{"compound": "Al₂NP", "space_group": "R3m, #160", "system": "-1% uniaxial strain along [1-100]", "method": "GGA-PBEsol", "lattice parameter along the a axis [angstrom]": 3.423, "c-axis lattice parameter [angstrom]": 17.46, "D_calc [g/cm3]": 2.762, "average distance from each atom to its closest neighbor [angstrom]": 2.022, "minimum distance from N to its nearest neighbors [angstrom]": 1.901, "largest N–ligand distance in the first coordination shell [angstrom]": 2.055}
{"compound": "In₂GaP₃", "space_group": "Imm2, #44", "method": "DFT-LDA", "shear modulus (VRH average) [GPa]": 39.50, "E_Hill [GPa]": 101.1, "Voigt-Reuss-Hill Poisson ratio ν_VRH": 0.279, "hardness (Vickers, empirical estimate) [GPa]": 5.964, "longitudinal sound speed in the polycrystalline material [km/s]": 5.224}
{"compound": "AgHgAsS3", "space_group": "Cc", "method": "PBE+D3", "computed VBM–CBM gap [eV]": 1.18, "experiment": "band gap = 1.9 eV (powder)"}
{"compound": "L10 FePd", "space_group": "P4/mmm, #123", "system": "at 7.5 GPa", "method": "MEAM (force field)", "remark": "without LO-TO splitting", "highest Γ-point phonon frequency [1/cm]": 186}
{"compound": "ordered Zr₀.₅Ti₀.₅Si", "space_group": "Pmc2₁, #26", "system": "-1.2% biaxial strain in the (001) plane", "method": "SevenNet-l3i5 (machine-learned potential)", "energy difference ΔE with respect to the unstrained lattice [meV atom⁻¹]": 3.411, "direction-averaged in-plane stress σip (positive for tension) [GPa]": -2.794}
{"compound": "TaSSe", "space_group": "P-6m2, #187", "method": "PBE+D3(BJ)", "remark": "without LO-TO splitting", "highest Γ-point phonon frequency [1/cm]": 387}
{"compound": "LiMoPO₅", "space_group": "Pnma, #62", "method": "DFT-LDA", "volume [Å3/atom]": 10.8}
{"compound": "ZrSiS", "space_group": "P4/nmm, #129", "system": "+1% biaxial strain in the (001) plane", "method": "DFT-LDA", "energy difference ΔE with respect to the unstrained lattice [meV atom⁻¹]": 2.718, "direction-averaged in-plane stress σip (positive for tension) [GPa]": 2.836}
{"compound": "SiSn", "space_group": "Fmmm", "system": "-3.6% biaxial strain in the (010) plane", "method": "AM05", "energy difference ΔE with respect to the unstrained lattice [meV atom⁻¹]": 26.61, "direction-averaged in-plane stress σip (positive for tension) [GPa]": -4.124}
{"compound": "CrTaN₂", "space_group": "P4/mmm, #123", "method": "AM05", "remark": "doubtful", "mean Fermi velocity ⟨vF⟩ [10⁵ m/s]": 6.311}
{"compound": "WSeTe", "system": "sheet", "method": "PET-OMat-S (machine-learned potential)", "ΔEf [eV per atom]": -0.24}
{"compound": "TiTaGe₄", "space_group": "F222, #22", "method": "GGA-PBE", "D_calc [g/cm3]": 8.833, "average distance from each atom to its closest neighbor [angstrom]": 2.647, "lattice parameter along the a axis [angstrom]": 5.062, "b lattice parameter [angstrom]": 8.699, "c-axis lattice parameter [angstrom]": 8.868, "avg. NN distance at the Ta site (10 neighbors) [angstrom]": 2.813}
{"compound": "ScYAlN₃", "space_group": "P3m1, #156", "method": "r2SCAN meta-GGA", "elastic stiffness coefficient c13 [GPa]": 93.13, "elastic stiffness coefficient c33 [GPa]": 296.1, "elastic stiffness coefficient c44 [GPa]": 2.72}
{"compound": "Pb₂SnSeTe₂", "space_group": "Imm2, #44", "system": "+0.8% biaxial strain in the (010) plane", "method": "CHGNet 0.3.0 (machine-learned potential)", "volume [Å3/atom]": 32.9}
{"compound": "3C-GaP", "method": "r2SCAN meta-GGA", "computed VBM–CBM gap [eV]": 1.86, "experiment": "band gap = 2.25 eV (zincblende, 300 K)"}
{"compound": "PdIn₃", "space_group": "Immm, #71", "method": "r2SCAN+rVV10", "remark": "doubtful", "mean Fermi velocity ⟨vF⟩ [10⁵ m/s]": 10.31}
{"compound": "B2 CoAl", "space_group": "Pm-3m, #221", "method": "GGA-PBEsol", "near-Fermi-level density of states (DOS, window half-width ≈ 0.2 eV) [states/eV per atom]": 0.407}
{"compound": "LuGaAl₂O₆", "space_group": "R3, #146", "method": "GGA-PBE", "hole effective mass (harmonic mean over directions) [mₑ]": 3.087}
{"compound": "cubic GeTe", "space_group": "Fm-3m, #225", "method": "GGA-PBEsol", "volume [Å3/atom]": 25.7, "experiment": "volume = 26.81 Å³/atom (diffraction)"}
{"compound": "rhombohedral BiAlO3", "space_group": "R3c", "system": "-1.5% biaxial strain in the (0001) plane", "method": "r2SCAN meta-GGA", "effective mass of electrons [mₑ]": 0.36}
{"compound": "willemite-II Si₃N₄", "method": "GGA-PBE", "lattice parameter along the a axis [angstrom]": 6.490, "D_calc [g/cm3]": 3.408, "average distance from each atom to its closest neighbor [angstrom]": 1.756, "minimum distance from N to its nearest neighbors [angstrom]": 1.756, "largest N–ligand distance in the first coordination shell [angstrom]": 1.756, "experiment": "Si3N4 (β, P63/m): density = 3200 kg/m³"}
{"compound": "TaNb4N5", "space_group": "Amm2", "method": "GGA-PBEsol", "near-Fermi-level density of states (DOS, window half-width ≈ 0.2 eV) [states/eV per atom]": 0.102}
{"compound": "Zn5SSe4", "space_group": "R3m", "system": "-0.5% biaxial strain in the (0001) plane", "method": "PBE+D3(BJ)", "effective mass of electrons [mₑ]": 0.12}
{"compound": "CrMoN₂", "space_group": "P3m1, #156", "system": "-0.5% biaxial strain in the (0001) plane", "method": "GGA-PBEsol", "lattice parameter along the a axis [angstrom]": 2.747, "c-axis lattice parameter [angstrom]": 10.79, "D_calc [g/cm3]": 8.291, "average distance from each atom to its closest neighbor [angstrom]": 2.062, "minimum distance from Mo to its nearest neighbors [angstrom]": 2.106, "largest Mo–ligand distance in the first coordination shell [angstrom]": 2.185}